Calculated properties

Calculations on triclinic HgGaCl4 (mercury gallium chloride) (P-1, triclinic) with SevenNet-0+D3(BJ) (machine-learned potential) yield a formation energy of -1.1 eV/atom.

With SevenNet-l3i5 (machine-learned potential), we obtain for CsCl-type CoSi (Pm-3m) (remark: doubtful: the cell is unstable against strain in DFT) an elastic constant C11 of 174.0 GPa, an elastic constant C12 of 211.3 GPa and an elastic constant C44 of 98.23 GPa.

With GFN1-xTB (tight binding), we obtain for trigonal MoW3S7Te (P3m1, trigonal) (remark: doubtful: it relaxed to a cell whose proportions differ from the given one's by over 8%) a theoretical smallest direct gap of 1.348 eV.

With GW (G0W0 from r2SCAN), we obtain for tetragonal Mg2SnSiN4 (I-4, tetragonal) ((001) plane strained biaxially by -3%) a theoretical smallest direct gap of 4.075 eV.

With SCAN, we obtain for orthorhombic PbSn2HgSe4 (lead tin mercury selenide) (Imma, orthorhombic) (Imma atomic arrangement with 62% mixed pairs) (remark: doubtful) a density of states within about 0.4 eV of the Fermi level of 0.262 states/eV per atom.

With PBEsol, we obtain for trigonal intermetallic NiCu5Al4 (P3m1, trigonal) a magnetic moment of 0.0 μB/atom.

With rSCAN, we obtain for KRhBr6 (R-3) (remark: doubtful: a missing or small moment may come from starting with too little spin, or none) a theoretical band gap of 0.0 eV.

Calculations on cubic potassium tantalum oxide (Pm-3m, cubic) ((110) plane strained biaxially by -2%) with r2SCAN yield an energy relative to the unstrained cell of 14.64 meV/atom and a mean in-plane stress, positive in tension of -9.202 GPa.

With HSE06, we obtain for Ag2Cd2InGa (Pm) (+3.6% biaxial strain in the (001) plane, other dimensions held) (remark: doubtful: it relaxed to a cell whose proportions differ from the given one's by over 8%) a density of states within about 0.2 eV of the Fermi level of 0.307 states/eV per atom, an energy relative to the unstrained cell of 19.06 meV/atom and a mean in-plane stress, positive in tension of 3.724 GPa.

With r2SCAN-L, we obtain for rhombohedral Cr3MnSe8 (chromium manganese selenide) (R-3m, rhombohedral) ((0001) plane strained biaxially by -1.5%) a theoretical band gap of 0.0 eV.

Calculations on orthorhombic intermetallic FeNi5 (Cmmm, orthorhombic) (+1.5% [001] uniaxial strain) with PBEsol+DMFT yield a theoretical band gap of 0.0 eV.

With SOGGA, we obtain for monoclinic BaSrPb2Te4 (barium strontium lead telluride) (P2/m, monoclinic) a transverse speed of sound in a polycrystal of 1.771 km/s and an elastic Debye temperature of 178.1 K.

Calculations on orthorhombic intermetallic Pd6AgAl2 (Fmmm, orthorhombic) with MACE-MPA-0 (machine-learned potential) yield a volume of 15 Å³/atom.

With r2SCANh, we obtain for CsPbBr3 (P4/mbm) (-1% uniaxial strain along [100]) a theoretical smallest direct gap of 2.697 eV.

Calculations on monoclinic C4HN5 (P21/c, monoclinic) (+1.5% [100] uniaxial strain) with DD-RSH-CAM yield a theoretical band gap of 7.1 eV.

With AM05, we obtain for Rh2Pd7 (Fmmm) (remark: doubtful) a magnetic moment of 0.3 μB/atom.

Calculations on monoclinic Pb3Zn3S2Se4 (Cm, monoclinic) (at the lattice parameters of Cd3Zn3S2Se4) with PBEsol yield a theoretical smallest direct gap of 1.311 eV.

Calculations on orthorhombic ZrCrSb (zirconium chromium antimonide) (Pnma, orthorhombic) with PBEsol yield a theoretical band gap of 0.0 eV.

Calculations on trigonal intermetallic SnAg3Au3In5 (P3m1, trigonal) with HSE06 yield a theoretical band gap of 0.0 eV.

Calculations on tetragonal BaAuZn2Si (barium gold zinc silicide) (I4mm, tetragonal) with v2-sregTM yield a density of states within about 0.2 eV of the Fermi level of 0.370 states/eV per atom.

Calculations on hexagonal PtNi3Si2 (platinum nickel silicide) (P-6m2, hexagonal) (external pressure of 4.5 GPa) with PBEsol yield a density of states within about 0.2 eV of the Fermi level of 0.541 states/eV per atom.

Calculations on CaAu2Se2 (P-3m1) with PBEsol yield a formation energy of -0.6 eV/atom.

Calculations on HP2-silicon(IV) sulfide with r2SCAN yield a volume of 23 Å³/atom. In experiments on SiS2 (I-42d), the volume is 21.34 Å³/atom (diffraction).

Calculations on CaRh3Ge2 (P6/mmm) (-1% uniaxial strain along [0001]) with HSE06 yield a theoretical band gap of 0.0 eV.

Calculations on rhombohedral ScFe6Ge4 (scandium iron germanide) (R-3m, rhombohedral) (120° magnetic order) with r2SCAN (remark: doubtful) yield an energy relative to the parallel start of 360.0 meV per Fe atom.

With vdW-DF2, we obtain for trigonal Sr6IrO (strontium iridium oxide) (P-31m, trigonal) (+1.6% [0001] uniaxial strain, lateral dimensions fixed) a density of states within about 0.2 eV of the Fermi level of 0.608 states/eV per atom, an energy relative to the unstrained cell of 1.947 meV/atom and a uniaxial stress, positive in tension of 0.915 GPa.

Calculations on hexagonal Nb2Ti3N5 (niobium titanium nitride) (P-6m2, hexagonal) with PBEsol+DMFT yield a largest lasting moment of a d shell in the paramagnet of 0.227 μB, a largest instantaneous moment of a d shell of 1.572 μB and a mass enhancement of the quasiparticles of 1.262.

Calculations on tetragonal K2NiH4 (potassium nickel hydride) (I4/mmm, tetragonal) with PET-OMat-S (machine-learned potential) yield a lowest optical phonon at the zone centre (negative if imaginary) of 98.88 cm⁻¹.

With MACE-MPA-0 (machine-learned potential), we obtain for monoclinic LaMoO4 (lanthanum molybdenum oxide) (C2/c, monoclinic) a volume of 14 Å³/atom.

Calculations on monoclinic intermetallic Fe5CoNi (Cm, monoclinic) with PET-OMat-S (machine-learned potential) yield a shear modulus (Hill average) of 70.56 GPa, a Young's modulus (Hill average) of 185.5 GPa, a Poisson's ratio (Hill average) of 0.314, a longitudinal speed of sound in a polycrystal of 5.652 km/s, a transverse speed of sound in a polycrystal of 2.942 km/s and an elastic Debye temperature of 433.6 K.

With r2SCAN+rVV10, we obtain for tetragonal VNbO5 (vanadium niobium oxide) (P4/nmm, tetragonal) (+0.75% [100] uniaxial strain) a hole mass (harmonic mean over directions) of 2.168 m_e.

With GAM, we obtain for monoclinic intermetallic NbNi5 (C2/m, monoclinic) a volume of 12 Å³/atom.